Calculated properties

C14H9ClF2O2S (space group P-1, no. 2) / r2SCAN+rVV10 shifted to the HSE06 gap / refractive index at 589 nm (nearly perpendicular to the bc plane) 1.61 / refractive index at 589 nm (at 34° from c) 1.87 / refractive index at 589 nm (at 26° from b) 1.92
Zn2P4O12·8H2O (space group P-1, no. 2) / DFT (r2SCAN) / bulk over shear modulus 2.30 / longitudinal sound speed 4.95 km/s / transverse sound speed 2.60 km/s / mean sound speed 2.91 km/s / Debye temperature 407 K / minimum lattice thermal conductivity 1.3 W/(m K)
O5 Pd2 Rb6 (space group Cm, no. 8) / DFT (r2SCAN) / electron mass (at 5° from [101]) 2.4 m_e / electron mass (at 4° from [10−1]) 4.3 m_e / electron mass (along b) 30 m_e
Cd1 F9 Fe2 Rb3 (space group C2, no. 5) / r2SCAN+U / volume 15 Å³ per atom
Ba3 Ge1 O1 (space group Pm-3m, no. 221) / hybrid DFT (HSE06) / calculated band gap 0.0 eV; vs experiment: Ba3 Ge1 O1 (orthorhombic inverse perovskite, Pnma): band gap 0.58 eV (ceramic, 300 K, diffuse reflectance)
C4H6N6O (space group Cc) / r2SCAN+rVV10 shifted to the HSE06 gap / refractive index at 589 nm (at 6° from a) 1.59 / refractive index at 589 nm (nearly perpendicular to the ab plane) 1.81 / refractive index at 589 nm (along b) 1.82
La1 N3 Pu1 (space group P-1, no. 2) / DFT (r2SCAN) / magnetisation 0.31 T
Ba2 Ir1 O6 Pt1 (space group C2/m, no. 12) / DFT (r2SCAN) / mean Bader basin volume (Ba) 22.0 Å³ / mean Bader basin volume (Pt) 18.6 Å³ / mean Bader basin volume (Ir) 11.2 Å³ / mean Bader basin volume (O) 12.4 Å³
Cr2 Mg1 O6 (space group C2/m, no. 12) / r2SCAN+U / volume 12 Å³ per atom
Ag1 Ba1 Mg11 (space group C2/m, no. 12) / DFT (r2SCAN) / elastic constant (C46) 1.4 GPa
Hf2 Nb2 Pd1 (space group I4/mmm, no. 139) / DFT (r2SCAN) / width of hyperbolic range 0.00 eV / mean interband ε2 from 800 to 2500 nm 50
B3 Ni1 Ti1 (space group Cmcm, no. 63) / DFT (r2SCAN) / resistivity times mean free path along worst axis 17.5 ×10⁻¹⁶ Ω m² / spin polarisation of current 20 %
Ni2 Ru1 Sc4 (space group R-3m, no. 166) / DFT (r2SCAN) / bulk modulus 97 GPa
TiTaMoMn (space group F-43m) / DFT (r2SCAN) / sizes of spin moments (with spin-orbit coupling, Mo) 0.19 μB / sizes of spin moments (with spin-orbit coupling, Mn) 2.50 μB
Sr5Fe5O14 (space group Pmmm) / r2SCAN+U / mean Bader charge (Sr) 1.62 e / mean Bader charge (Fe) 1.87 e / mean Bader charge (O) -1.25 e
Ta6 V7 (space group R-3m, no. 166) / DFT (r2SCAN) / states at the Fermi level 1.06 per eV per atom